DFT results

| Formula | Symmetry | Case | Theory | Remark | Result | experimental value |
|---|---|---|---|---|---|---|
| Ti4C3N | Pm-3m, #221 | - | PW91 | - | density of states within about 0.2 eV of the Fermi energy 0.225 states/eV per atom; Hill-averaged shear modulus G_H 195.3 GPa; Hill Young's modulus E_H 468.9 GPa; elastic modulus C11 533.0 GPa; elastic modulus C12 124.4 GPa; elastic modulus C44 189.6 GPa | - |
| Ge2InSbTe5 | Cm, #8 | ε_biax = +4.5% in the (100) plane | DFT-PBE | doubtful: the gap is so narrow that the bands may be inverted | orientationally averaged effective hole mass (harmonic average) 0.480 m_e | - |
| Ga3Al4P5As2 | R3m, #160 | - | PW91 | - | calculated bandgap energy 1.02 eV | - |
| K6Si2O7 | P21/c, #14 | - | DFT (r2SCAN) | - | smallest first-neighbour distance of oxygen 1.627 Å; maximum first-shell bond length around oxygen 1.683 Å | - |
| Co6MgGe6 | P6/mmm, #191 | - | MACE-MPA-0 (machine-learned potential) | - | average volume per atom 13.2 Å³/atom | volume = 13.27 Å³/atom (diffraction) |
| Zr3Hf2CN4 | R-3m, #166 | - | DFT-PBEsol | - | average volume per atom 11.8 Å³/atom | - |
| NiPtGeSi | Pm, #6 | ε_biax = -1.5% in the (001) plane | DFT-PBE | - | maximum first-shell bond length around platinum 2.989 Å; lattice strain perpendicular to the (001) planes 1.630 % | - |
| Ni2FeRe | Pmmm, #47 | - | MACE-MPA-0 (machine-learned potential) | not the ground state | Θ_D (elastic) 424.8 K | - |
| Co6HfGe6 | P6/mmm, #191 | ε_biax = -1.2% in the (0001) plane | DFT-PBEsol | - | average volume per atom 12.5 Å³/atom | - |
| GaAlInB5N8 | Pm | -0.75% biaxial strain in the (001) plane | GLLB-SC | - | calculated direct gap E_g,dir 4.047 eV | - |
| Co3W3Ge2Si | P-6, #174 | - | revPBE | - | total density of states (TDOS) at E_F 0.982 states/eV per atom | - |
| α-gallium orthophosphate | - | - | SCAN | - | calculated direct gap E_g,dir 5.037 eV | band gap = 7.1 eV |
| SnZrSSe3 | P3m1, #156 | ε_biax = +2% in the (0001) plane | vdW-DF-cx | - | calculated bandgap energy 0.33 eV | - |
| NbTaC2 | P4/mmm, #123 | - | DFT (r2SCAN) | - | average volume per atom 11.2 Å³/atom | - |
| Pd4GeSi | P-6, #174 | - | DFT-PBEsol | - | average volume per atom 14.3 Å³/atom | - |
| double perovskite InAgCs2F6 | - | - | HSE06@PBE | - | calculated bandgap energy 3.97 eV | - |